Simulation summary

According to SG4, α-quartz GeO2 [P3121] has an average volume per atom of 13.8 Å³/atom. When GeO2 (P3121) is measured, the volume is 13.53 Å³/atom (diffraction). At the DFT (PBEsol) level, TiAgCu4 [F-43m] (strained +1.5% in shear between [001] and [110]) shows a lowest optical-branch frequency at the BZ center (negative for an imaginary mode) of 94.08 cm-1. At the OFR2 level, W [Im-3m] (+1.5% uniaxial strain along [110]) shows a density of states within about 0.2 eV of the Fermi energy of 0.443 states/eV per atom, a Fermi-surface average of vF of 8.142 10⁵ m/s, a direction-averaged Drude plasma frequency of 7.530 eV, a mean ρ0 × λ over crystal directions of 8.462 10⁻¹⁶ Ω m², a total energy per atom referenced to zero strain of 3.940 meV per atom and a stress along the uniaxial loading direction (positive for tension) of 5.470 GPa. As measured, W (Im-3m) has a product of resistivity and mean free path of 10.1 10⁻¹⁶ Ω m² (film, by Fuchs' model, Fuchs-Sondheimer fit of resistivity against thickness). As measured, unstrained W (Im-3m) has a plasma energy of 6.4 eV. At the PET-OMAD-S (machine-learned potential) level, HfPb2GeO8 [Cmm2] shows an incompressibility of 171 GPa. According to r2SCAN+D3(BJ)-ATM, V2Rh2ZnIn [P4mm] has an average volume per atom of 14.9 Å³/atom. At the BLYP level, Ag2SnPbBr6 [Cm] (-1% biaxial strain in the (001) plane) shows a calculated direct band gap of 2.490 eV. At the rVV10 level, TiPt2Se4Te2 [P-3m1] (+1% strain applied along the [11-20] axis) shows a magnetic moment of 0.03 μ_B/atom. According to rigid-ion Morse (force field), BaMg2O3 [Immm] (biaxial ε∥ = -2.25%, (010) plane) has an average volume per atom of 13.0 Å³/atom.